Cs2RbI3 (space group P-3m1)
functional: DFT (r2SCAN)
remark: without LO-TO splitting
highest zone-center phonon frequency: 84 cm⁻¹

hexagonal ScPd$_2$Zn$_3$ (space group P6/mmm, #191)
functional: hybrid DFT (HSE06)
remark: without LO-TO splitting
highest zone-center phonon frequency: 284 cm⁻¹

monoclinic VPb$_2$Cl$_6$ (space group C2/m, #12)
functional: r²SCAN+rVV10
remark: without LO-TO splitting
highest zone-center phonon frequency: 268 cm⁻¹

Sr6CuN (space group C2/m), at the lattice parameters of Sr6AuN
functional: DFT (r2SCAN)
remark: without LO-TO splitting
highest zone-center phonon frequency: 265 cm⁻¹

rhombohedral AgRhS$_2$ (space group R3m, #160)
functional: SOGGA
remark: without LO-TO splitting
highest zone-center phonon frequency: 393 cm⁻¹

trigonal SnSc$_4$Te$_7$ (space group P$\bar{3}$m1, #164)
functional: rVV10
remark: without LO-TO splitting
highest zone-center phonon frequency: 232 cm⁻¹

rhombohedral BaHfBi$_2$ (space group R$\bar{3}$m, #166), -1% (0001) biaxial strain
functional: DFT (r2SCAN)
remark: without LO-TO splitting
highest zone-center phonon frequency: 127 cm⁻¹

orthorhombic Hg$_3$Se$_2$Te (space group Imm2, #44)
functional: DFT (r2SCAN)
remark: without LO-TO splitting
highest zone-center phonon frequency: 170 cm⁻¹

hexagonal Zr$_2$Se (space group P6$_3$/mmc, #194)
functional: HISS
remark: without LO-TO splitting
highest zone-center phonon frequency: 258 cm⁻¹

trigonal MoAlN$_2$ (space group P3m1, #156)
functional: DFT (PBEsol)
remark: without LO-TO splitting
highest zone-center phonon frequency: 733 cm⁻¹

tetragonal ZrNbBi (space group I4/mmm, #139)
functional: DFT (r2SCAN)
remark: without LO-TO splitting
highest zone-center phonon frequency: 215 cm⁻¹

CuSb2 (space group Pnnm)
functional: DFT (PBEsol)
remark: without LO-TO splitting
highest zone-center phonon frequency: 201 cm⁻¹

tetragonal CaCuSi$_3$ (space group I4mm, #107)
functional: DFT (PBEsol)
remark: without LO-TO splitting
highest zone-center phonon frequency: 398 cm⁻¹

tetragonal CoPdPt$_2$N (space group P4/mmm, #123), lattice fixed to that of CoPdNi$_2$N
functional: DFT (PBEsol)
remark: without LO-TO splitting
highest zone-center phonon frequency: 724 cm⁻¹

cubic FeSi (space group Pm$\bar{3}$m, #221), +2% biaxial strain in (111), no Poisson relaxation
functional: hybrid DFT (HSE06)
remark: without LO-TO splitting
highest zone-center phonon frequency: 326 cm⁻¹
lab value: unstrained FeSi (cubic, P213): highest zone-centre phonon 466 cm⁻¹ (single crystal, 20 K, infrared reflectivity with Kramers-Kronig analysis)

Rb3Sc2AlSb3H3 (space group R3)
functional: DFT (PBEsol)
remark: without LO-TO splitting
highest zone-center phonon frequency: 1558 cm⁻¹

Sn3Si4 (space group R-3m)
functional: PET-MAD-S 1.6 (machine-learned potential)
remark: without LO-TO splitting
highest zone-center phonon frequency: 460 cm⁻¹

AgHg2GaS4 (space group I-42m)
functional: DFT (r2SCAN)
remark: without LO-TO splitting
highest zone-center phonon frequency: 332 cm⁻¹

tetragonal Zr$_4$CoAg (space group P4/mmm, #123)
functional: SevenNet-l3i5 (machine-learned potential)
remark: without LO-TO splitting
highest zone-center phonon frequency: 226 cm⁻¹

orthorhombic ordered Ba$_2$Zn$_{0.5}$Cd$_{0.5}$ (space group Cmmm, #65)
functional: rev-vdW-DF2
remark: without LO-TO splitting
highest zone-center phonon frequency: 93 cm⁻¹

tetragonal KCsO (space group P4/nmm, #129)
functional: DFT (r2SCAN)
remark: without LO-TO splitting
highest zone-center phonon frequency: 347 cm⁻¹

tetragonal Hf$_2$ZrCuN (space group P4/mmm, #123)
functional: hybrid DFT (HSE06)
remark: without LO-TO splitting
highest zone-center phonon frequency: 625 cm⁻¹

monoclinic H$_4$SnP$_2$F$_2$ (space group C2/m, #12), -2% (001) biaxial strain
functional: r²SCAN+D3(BJ)
remark: without LO-TO splitting
highest zone-center phonon frequency: 2491 cm⁻¹

Mg2GeSn (space group I4/mmm)
functional: PET-MAD-S 1.6 (machine-learned potential)
remark: without LO-TO splitting
highest zone-center phonon frequency: 235 cm⁻¹

NiAg8 (space group I4/mmm)
functional: MACE-MPA-0 (machine-learned potential)
remark: without LO-TO splitting
highest zone-center phonon frequency: 148 cm⁻¹

cubic NbMo (space group Pm$\bar{3}$m, #221)
functional: DFT (r2SCAN)
remark: without LO-TO splitting
highest zone-center phonon frequency: 256 cm⁻¹

Rb2AuBr (space group Cmcm)
functional: DFT (r2SCAN)
remark: without LO-TO splitting
highest zone-center phonon frequency: 110 cm⁻¹

triclinic ordered MgAs$_{0.5}$P$_{3.5}$ (space group P1, #1), -2% (001) biaxial strain
functional: hybrid DFT (HSE06)
remark: without LO-TO splitting
highest zone-center phonon frequency: 503 cm⁻¹

tetragonal SrTa$_2$O$_6$ (space group P4/mmm, #123)
functional: DFT (PBEsol)
remark: without LO-TO splitting
highest zone-center phonon frequency: 899 cm⁻¹

rhombohedral MgZrN$_2$ (space group R$\bar{3}$m, #166), -3% (0001) biaxial strain
functional: DFT (PBEsol)
remark: without LO-TO splitting
highest zone-center phonon frequency: 661 cm⁻¹

tetragonal Cu$_5$InTe (space group P4/mmm, #123)
functional: MACE-MPA-0 (machine-learned potential)
remark: without LO-TO splitting
highest zone-center phonon frequency: 186 cm⁻¹

ZnPbP2 (space group I-42d), +3% biaxial strain in the (001) plane
functional: DFT (PBEsol)
remark: without LO-TO splitting
highest zone-center phonon frequency: 318 cm⁻¹